First-principles data

| Crystal | Space group | Theory | Result | lab value |
|---|---|---|---|---|
| IrThGe<sub>3</sub> | Cmmm, No. 65 | r2SCAN+rVV10 | volume 20 Å³ per atom | - |
| NiAs-type PtBi | P63/mmc | DFT-PBE | volume 24 Å³ per atom | volume = 22.13 Å³/atom (diffraction) |
| (dimethylamino)trimethylgermane at 250 °C | - | PBE-D3 | saddle energy on oxide 0.00 eV; reaction energy on oxide -0.55 eV; log10 of the selectivity for oxide 7.19; log10 of the slower surface's coated share -6.70 | - |
| GaP–GaAs mixed crystal with 40% GaAs and Be impurities at a density of 10^19.9 cm⁻³ (growth conditions: 1000 °C, anion share 0.4) | - | r2SCAN | log10 of the holes per cm³ 19.90; log10 of the compensating charge per cm³ 15.25; log10 of the solubility per cm³ 20.45; supersaturation -0.304 eV | - |
| HO–Si–CH2–Si–NH2 dimers at +1% strain | - | r2SCAN ΔSCF with a full core hole | N 1s shift 0.53 eV; Si 2p shift of the right atom 0.99 eV | - |
| PbAgY | P-62m, No. 189 | DFT (r2SCAN) | formation energy -0.5 eV per atom | - |
| CsSiN<sub>2</sub>H | Cmce, No. 64 | r2SCAN+rVV10 | magnetic moment 0.0 μB per atom | - |
| LaIrGe2 | Cmcm | DFT (r2SCAN) | formation energy -0.9 eV per atom | - |